InGaN2 (space group P3m1), at 3 GPa
functional: PBEsol
average volume per atom: 13.1 Å^3/atom

Cr3Fe3Sn2 (space group Amm2)
functional: SevenNet-l3i5 (machine-learned potential)
average volume per atom: 13.7 Å^3/atom

MgYGaO4 (space group I4mm)
functional: MACE-MPA-0+D3(BJ) (machine-learned potential)
average volume per atom: 11.5 Å^3/atom

VRuSi (space group F-43m)
functional: PBEsol
average volume per atom: 15.2 Å^3/atom

WMo7 (space group P2/m), +1.2% biaxial strain in the (100) plane
functional: EAM (force field)
average volume per atom: 15.9 Å^3/atom

TiSi (space group Cmmm), -0.8% uniaxial strain along [001]
functional: LDA
average volume per atom: 13.8 Å^3/atom

InGa2N3 (space group R3), +2.4% biaxial strain in the (0001) plane
functional: GFN1-xTB (tight binding)
average volume per atom: 14.7 Å^3/atom

In4P3As (space group Cm), +1% biaxial strain in the (001) plane
functional: r²SCAN
average volume per atom: 26.7 Å^3/atom

GeSi3 (space group Cm), -1.5% uniaxial strain along [100]
functional: MACE-MPA-0 (machine-learned potential)
average volume per atom: 20.9 Å^3/atom

TaNbCo4 (space group F-43m), +2% uniaxial strain along [001]
functional: PBEsol
average volume per atom: 12.4 Å^3/atom

Y2ScAlN4 (space group Pmm2)
functional: LDA
average volume per atom: 13.8 Å^3/atom

NbWTi2O8 (space group P2/m), +2% biaxial strain in the (010) plane
functional: PBEsol
average volume per atom: 11.1 Å^3/atom

Sn2WTeS8 (space group Pmm2)
functional: PBEsol
remark: doubtful: the cells may differ in a second way, such as a distortion that only some of them made, so their differences needn't come from the stated change
average volume per atom: 22.4 Å^3/atom

Zr2NbCN2 (space group Pm)
functional: PBEsol
average volume per atom: 12.5 Å^3/atom

body-centered tetragonal In
functional: PBEsol
average volume per atom: 25.1 Å^3/atom
experimental value: volume 25.49 Å³/atom (diffraction)

HfZr2N3 (space group C2/m), C2/m order with 50% unlike pairs
functional: PET-OMAD-S (machine-learned potential)
average volume per atom: 11.6 Å^3/atom

VTaC2 (space group R-3m)
functional: PET-MAD-S 1.6 (machine-learned potential)
average volume per atom: 10.0 Å^3/atom

ZrTa5C6 (space group P-3m1), -1% uniaxial strain along [11-20]
functional: r²SCAN
average volume per atom: 11.3 Å^3/atom

CoZnO2 (space group P3m1), no spin
functional: PBE+U
average volume per atom: 11.5 Å^3/atom

L21 NbFe2Al, +0.75% biaxial strain in the (001) plane
functional: PBEsol
average volume per atom: 12.7 Å^3/atom

Li2Cu2SeTe (space group P4mm)
functional: PBEsol
average volume per atom: 16.9 Å^3/atom

Ca2CdCrO5 (space group Cc)
functional: PBE+U
average volume per atom: 14.8 Å^3/atom

ZrNi4Pd (space group F-43m)
functional: PBEsol
average volume per atom: 12.5 Å^3/atom

Li2F (space group P-3m1)
functional: PBE
average volume per atom: 12.3 Å^3/atom

wurtzite AlSb, +2.4% biaxial strain in the (11-20) plane
functional: PBE
average volume per atom: 31.3 Å^3/atom
experimental value: unstrained AlSb (F-43m): volume 28.86 Å³/atom (diffraction)

HfWN2 (space group P-6m2)
functional: PBE
average volume per atom: 11.0 Å^3/atom

InGaCl2Br2 (space group C2/m), +1% biaxial strain in the (100) plane
functional: LDA
average volume per atom: 25.1 Å^3/atom

TaWMo2P4 (space group Amm2)
functional: PET-OMat-S (machine-learned potential)
average volume per atom: 14.9 Å^3/atom

GaAlO3 (space group R32), -3.6% biaxial strain in the (10-10) plane
functional: PBE
average volume per atom: 9.0 Å^3/atom

RbNa5S6 (space group Amm2)
functional: LDA
average volume per atom: 22.6 Å^3/atom

Pb4SnSe5 (space group I4/mmm), -1% biaxial strain in the (001) plane
functional: GFN1-xTB (tight binding)
average volume per atom: 24.7 Å^3/atom

SiIn (space group Fm-3m)
functional: PET-MAD-S 1.6 (machine-learned potential)
average volume per atom: 22.0 Å^3/atom